DFT results

Crystal & Space group & System & Method & Atomic volume [Å³ per atom] & experimental value \\
\hline
ordered WSe$_{1.25}$Te$_{0.75}$ & Cm, no. 8 & (100)-plane biaxial strain: -0.8% & PBE+D3(BJ) & 21.2 & - \\
ordered GaP$_{0.5}$As$_{0.25}$Sb$_{0.25}$ & P$\bar{4}$2m, no. 111 & - & MACE-MPA-0+D3(BJ) (machine-learned potential) & 22.8 & - \\
ordered Hf$_{0.5}$Zr$_{0.25}$Ti$_{0.25}$O$_{2}$ & Cmm2, no. 35 & - & PET-MAD-S 1.6 (machine-learned potential) & 12.1 & - \\
Pt1 Se6 Ti1 Zr1 & R3, no. 146 & - & rev-vdW-DF2 & 23.0 & - \\
Hf1 S8 Sn3 & R$\bar{3}$m, no. 166 & - & DFT (r2SCAN) & 23.6 & - \\
Hg2 Mn2 N1 & Cmmm, no. 65 & - & DFT-PBE & 18.0 & - \\
Y3ReO8 & Cmcm & - & DFT-PBE & 12.6 & Y3ReO8 (P21/c): volume 12.09 Å³/atom (diffraction) \\
ordered ScIn$_{0.5}$Ga$_{0.5}$O$_{3}$ & R3, no. 146 & (11$\bar{2}$0)-plane biaxial strain: +1% & MACE-MPA-0 (machine-learned potential) & 11.9 & - \\